DFT-PBE predicts that CuZnS2 [#26] has a volume of 19.0 Å³ per atom.
PBE+D3(BJ) gives Sb2Se2Te [R-3m] (+3% biaxial strain in the (0001) plane) a volume of 28.6 Å³ per atom. Measurements on unstrained Sb2Se2Te (R3m) find a volume of 28.79 Å³/atom (diffraction).
PBE+U predicts that VRu2O6 [#15] has a net magnetic moment of 0.15 μB per atom.
r2SCAN+D3(BJ)-ATM gives a two-dimensional structure of MoSTe (remark: doubtful) an ionization potential of 5.52 eV.
DFT-PBE predicts that TiGeO4 [P-4m2] (at 8 GPa) has a change in volume of -6.099 %.
DFT-PBE gives LiZnN [P-43m] (remark: doubtful) a mean electronic relative permittivity of 7.733 and a long-wavelength refractive index (mean over directions) of 2.781.
DFT-PBEsol predicts that VFeB8 [P2/m] has a density of states within about 0.2 eV of the Fermi level of 0.262 states/eV per atom, a spin polarisation near the Fermi level of -23.08 % and a largest spin moment on one atom of 0.185 μB.
DFT-PBEsol predicts that Fe2CoNi2 [#166] ((0001)-plane biaxial strain: +1.5%, cell clamped out of plane) has a density of states within about 0.2 eV of the Fermi level of 1.113 states/eV per atom, a spin polarisation near the Fermi level of -64.37 %, a largest spin moment on one atom of 2.454 μB, an energy relative to the unstrained cell of 7.186 meV/atom and a mean in-plane stress, positive in tension of 7.221 GPa.